2H-Si0.5Ge0.5, sheared by +1.2% between the [11-20] and [0001] axes; RS-DDH; calculated energy band gap 0.9 eV [experimental value: Si0.5Ge0.5 (alloy, amorphous): optical gap = 1.45 eV (film, hydrogenated a-Si,Ge:H, about 50 at.% Ge, glow discharge, Tauc plot)]
Ir2Zr2La in I4/mmm, 1 GPa; DFT-HSE06; volume per atom 22 Å3/atom
LiAuNb in Cmme, 6 GPa; DFT-r2SCAN; density of states within about 0.2 eV of the Fermi energy 0.479 states/eV per atom
Ni2AgGa in I4/mmm; DFT-r2SCAN; density of states within about 0.2 eV of the Fermi energy 0.349 states/eV per atom; average electron speed at the Fermi level 6.891 10⁵ m/s
Al3PtNi2 in Cmmm; optB86b-vdW; volume per atom 13 Å3/atom
ZnTe in P63/mmc; LDA (VWN); density of states within about 0.4 eV of the Fermi energy 0.378 states/eV per atom
TiSi2Se6 in P-31m; HISS; B_0 97 GPa
delta′-Ti2N; GFN1-xTB (tight binding); volume per atom 12 Å3/atom [experimental value: volume = 12.58 Å³/atom (diffraction)]
ZnRu3V2 in P4/mmm, uniaxial strain ∥ [001]: -2.4%; AM05; density of states within about 0.2 eV of the Fermi energy 0.696 states/eV per atom
Mg2CdZnS4 in P-4m2; TM; ΔH_f -1.1 eV per atom
MoTiTaS6 in P3m1; rVV10; volume per atom 19 Å3/atom
AgBaO2 in P4/mmm; DFT-PBEsol; volume per atom 16 Å3/atom
W3Hf in P4/mmm; DFT-r2SCAN; ΔH_f 0.1 eV per atom
InSbS3 in C2/m; DFT (LDA); volume per atom 23 Å3/atom
In2S2Se in I41md; DFT-HSE06; calculated energy band gap 2.7 eV
Mo4Nb3 in R3m; DFT (LDA) (remark: doubtful: it includes the strain energy of another functional's geometry); ΔH_f -0.1 eV per atom
AlNiMoW in F-43m; DFT (LDA); density of states within about 0.2 eV of the Fermi energy 0.833 states/eV per atom; average electron speed at the Fermi level 3.111 10⁵ m/s
HfSi3C4 in P-4m2; GLLB-SC (remark: doubtful); directionally averaged hole effective mass (harmonic mean) 0.735 m_0
HgPb3SeTe3 in Amm2; DFT-HSE06; volume per atom 34 Å3/atom
LaMg4Si3 in P4/mmm, lattice fixed to that of Mg4LaGa3; r2SCAN+SOC; density of states within about 0.2 eV of the Fermi energy 0.325 states/eV per atom
ordered Ga0.25Al0.75As0.25P0.5Sb0.25 in Amm2; DFT-PBEsol; speed of sound (longitudinal, polycrystalline) 5.780 km s⁻¹; polycrystalline transverse sound velocity 3.263 km s⁻¹; elastic-constant Debye temperature T_D 380.0 K
ZnPdNiIn in F-43m; DFT-HSE06 (remark: without LO-TO splitting); highest Γ-point phonon frequency 184 1/cm
TiRuPtAl in P4mm; PET-OMAD-S (machine-learned potential); B_0 203 GPa
ScVO3 in R3c; DFT-r2SCAN; ΔH_f -3.2 eV per atom
Lu2Pd2PBiO2 in P4mm; r2SCAN+D3(BJ)-ATM; volume per atom 18 Å3/atom
MgScGe2 in P4/mmm; AM05; volume per atom 18 Å3/atom
NbRb2CsSe3Te in Cm; HISS; lowest optical phonon frequency at Γ (imaginary shown as negative) 29.13 1/cm
PbCd2S2Te in P3m1; rSCAN; average electron effective mass 0.30 m_0
GaNiMn in I4mm; DFT-PBEsol; calculated energy band gap 0.0 eV
InGeO3 in P-31m; r2SCAN+D3(BJ); lattice constant a 5.305 Å; c 5.934 Å; mass density 5.407 g/cm3; average distance from each atom to its closest neighbor 1.859 Å
LaGeN2F in Cmcm, uniaxial strain ∥ [100]: -2.4%; DFT-HSE06; lattice constant a 3.621 Å; cell parameter along the b axis 11.03 Å; c 7.790 Å; mass density 5.521 g/cm3; average distance from each atom to its closest neighbor 2.032 Å; shortest F nearest-neighbour distance 2.566 Å
Ti2Zn3Ga in Pmm2, on the lattice of Zr2Zn3Ga; r2SCAN+SOC; calculated energy band gap 0.0 eV